We ran optB88-vdW on orthorhombic HfTi<sub>5</sub>In<sub>6</sub> [Immm, no. 71] and found that its density of states N(E) averaged over approximately E<sub>F</sub> ± 0.4 eV is 0.830 states/eV per atom.
We ran HSE06 hybrid DFT on the (010) surface of Sr2CaIn2As4 [C2/m] (8.5 Å film) and found that its E<sub>vac</sub> − E<sub>CBM</sub> is 3.47 eV.
We ran SCAN+rVV10 on hexagonal V<sub>3</sub>S<sub>4</sub> [P6<sub>3</sub>/m, no. 176] (remark: doubtful: it includes the strain energy of another functional's geometry) and found that its enthalpy of formation is -1.20 eV per atom.
We ran SevenNet-l3i5+D3(BJ) (machine-learned potential) on monoclinic Al<sub>4</sub>S<sub>4</sub>TeSe [Cm, no. 8] and found that its bulk modulus B<sub>0</sub> is 32 GPa.
We ran DFT (PBEsol) on the (100) surface of tetragonal CaPt<sub>2</sub>AlSi [P4/nmm, no. 129] (t<sub>film</sub> = 4.1 Å) and found that its E<sub>surf</sub> is 1.25 J m⁻².
We ran r2SCAN meta-GGA on the (001) surface of monoclinic LaAs<sub>2</sub> [P2<sub>1</sub>/c, no. 14] (t<sub>film</sub> = 15.2 Å) and found that its ionization potential (IP) is 3.64 eV.
When Mo substituting for Ta in LiTaO3 [Cmcm] (1 in 6) is calculated with DFT (PBEsol), the total spin moment m<sub>s</sub> of the cell is 1 μ_B.
We ran HSE06 hybrid DFT on the (110) surface of cubic TiAu<sub>2</sub>Al [Fm-3m, no. 225] (t<sub>film</sub> = 6.8 Å) (remark: doubtful: it includes the strain energy of another functional's geometry) and found that its E<sub>surf</sub> is 1.45 J m⁻².
We ran HSE06 hybrid DFT on orthorhombic Ta<sub>2</sub>NbW<sub>5</sub>Ge<sub>2</sub>Si<sub>14</sub> [Amm2, no. 38] (dopants close together) and found that its density of states N(E) averaged over approximately E<sub>F</sub> ± 0.4 eV is 0.191 states/eV per atom.
When a neutral Hf vacancy (next to 1 C and 3 N) in rhombohedral Hf<sub>2</sub>CN [R3m, no. 160] (cell size N<sub>atoms</sub> = 28) is calculated with DFT-LDA, the density of states N(E) averaged over approximately E<sub>F</sub> ± 0.4 eV is 0.243 states/eV per atom.
We ran HSE06 hybrid DFT on the (010) surface of monoclinic CuInSTe [Cc, no. 9] (t<sub>film</sub> = 4.1 Å) and found that its calculated band gap E<sub>g</sub> is 2.24 eV.
When the (11-20) surface of rhombohedral FrKCl<sub>2</sub> [R-3m, no. 166] (t<sub>film</sub> = 7.0 Å) is calculated with HLE16, the E<sub>vac</sub> − E<sub>CBM</sub> is 1.52 eV.
When orthorhombic NbW [Cmmm, no. 65] is calculated with r2SCAN meta-GGA, the density of states N(E) averaged over approximately E<sub>F</sub> ± 0.2 eV is 0.668 states/eV per atom and the average Fermi velocity is 7.089 10⁵ m/s.
In the lab, CrCl3 (R-3) shows a saturation moment per atom of 0.72 μB (in a saturating field, magnetometry). We ran rev-vdW-DF2 on rhombohedral CrCl<sub>3</sub> [R-3, no. 148] and found that its magnetic moment per atom is 0.75 μ_B/atom.
When the (100) surface of tetragonal Pb<sub>2</sub>FeTaO<sub>6</sub> [I4/m, no. 87] (t<sub>film</sub> = 5.6 Å) is calculated with HSE06 hybrid DFT (remark: not the ground state), the magnetic moment per atom is 0.50 μ_B/atom.
We ran DFT (PBEsol) on rhombohedral KICl<sub>2</sub> [R-3m, no. 166] and found that its calculated widest DOS gap near the Fermi level E<sub>F</sub> is 2.036 eV and its calculated energy separation between the highest filled and lowest empty states is 2.036 eV.
When Sb substituting for W in WMo3Se8 [P-6m2] (1 in 4) is calculated with r2SCAN+D3(BJ)-ATM, the substitutional energy is 4.86 eV.
When the (110) surface of tetragonal SrCa<sub>2</sub>Al [P4mm, no. 99] (t<sub>film</sub> = 10.9 Å) is calculated with rMS-RPBEl, the E<sub>vac</sub> − E<sub>F</sub> is 2.56 eV.
We ran SevenNet-0 (machine-learned potential) on a neutral Hf vacancy in tetragonal HfZrTi<sub>2</sub>N<sub>4</sub> [P4/mmm, no. 123] (32-atom supercell, referenced to the pure elements) and found that its E<sub>form</sub> is 3.74 eV.
We ran HSE06 hybrid DFT on monoclinic LiAl<sub>2</sub>Pt<sub>3</sub>Pd<sub>6</sub> [C2/m, no. 12] and found that its calculated band gap E<sub>g</sub> is 0.00 eV.
We ran HSE03 on the (10-10) surface of hexagonal Pd<sub>6</sub>Ge<sub>2</sub>Sb [P-62m, no. 189] (t<sub>film</sub> = 18.5 Å) and found that its calculated band gap E<sub>g</sub> is 0.00 eV.
We ran mTASK on the (001) surface of monoclinic AgAs<sub>2</sub> [P2<sub>1</sub>/c, no. 14] (t<sub>film</sub> = 15.4 Å) and found that its ionization potential (IP) is 4.72 eV.
We ran DFT (PBEsol) on cubic Mg<sub>8</sub>Si<sub>3</sub>Ge [Pm-3m, no. 221] and found that its Hill shear modulus is 43.99 GPa, its modulus of elasticity (Hill average) is 104.5 GPa, its highest Γ-point phonon frequency of the simulation cell is 328.0 cm^-1, its Mg<sub>2</sub>Ge–Mg<sub>2</sub>Si mixing energy (Fm-3m endmembers as reference) is -0.052 meV per atom, its polycrystalline Poisson's ratio ν (Hill average) is 0.188 and its longitudinal sound velocity v<sub>l</sub> (polycrystalline) is 7.055 km/s.
We ran PBEsol+DMFT on the (010) surface of orthorhombic MoBiO<sub>4</sub> [Pnc2, no. 30] (t<sub>film</sub> = 5.4 Å) and found that its largest local d moment surviving at long times in the paramagnet is 0.771 μ_B and its maximum instantaneous local moment of a d shell is 1.634 μ_B.
We ran DFT (PBEsol) on the (100) surface of tetragonal RhAl<sub>8</sub> [I4/mmm, no. 139] (t<sub>film</sub> = 8.4 Å) and found that its E<sub>vac</sub> − E<sub>F</sub> is 4.00 eV.
When the (100) surface of tetragonal Rb<sub>2</sub>CuAuCl<sub>2</sub>Br<sub>4</sub> [I4/mmm, no. 139] (t<sub>film</sub> = 11.1 Å) is calculated with HISS, the ionization potential (IP) is 6.86 eV.
We ran r2SCAN meta-GGA on the (100) surface of monoclinic Ca<sub>3</sub>Cu<sub>2</sub>Al<sub>7</sub> [C2/m, no. 12] (t<sub>film</sub> = 13.5 Å) and found that its E<sub>vac</sub> − E<sub>F</sub> is 3.57 eV.
When monoclinic Ba<sub>2</sub>GeO<sub>2</sub>S<sub>2</sub> [P2<sub>1</sub>/m, no. 11] is calculated with MACE-MPA-0+D3(BJ) (machine-learned potential), the bulk modulus B<sub>0</sub> is 43 GPa.
We ran DFT (PBEsol) on V3AlN [Cmcm] and found that its volume is 11.8 A^3/atom.
When Hf2Bi3Sb3 [Cm] is calculated with r2SCAN meta-GGA, the density of states N(E) averaged over approximately E<sub>F</sub> ± 0.4 eV is 0.448 states/eV per atom, the Hill shear modulus is 34.86 GPa, the modulus of elasticity (Hill average) is 89.68 GPa, the HfBi<sub>3</sub>–HfSb<sub>3</sub> mixing energy (Cmcm endmembers as reference) is 7.429 meV per atom, the polycrystalline Poisson's ratio ν (Hill average) is 0.286 and the longitudinal sound velocity v<sub>l</sub> (polycrystalline) is 3.316 km/s.
We ran r2SCAN+D3(BJ) on a Ti-for-Sb substitution (site 3 of 3) in trigonal SbTe [P-3m1, no. 164] (1 out of 18) (remark: doubtful) and found that its substitutional energy is 0.81 eV.
We ran HSE06 hybrid DFT on a Ca-for-Rh substitution in hexagonal WRh<sub>3</sub> [P6<sub>3</sub>/mmc, no. 194] (1 out of 18) and found that its density of states N(E) averaged over approximately E<sub>F</sub> ± 0.4 eV is 0.477 states/eV per atom.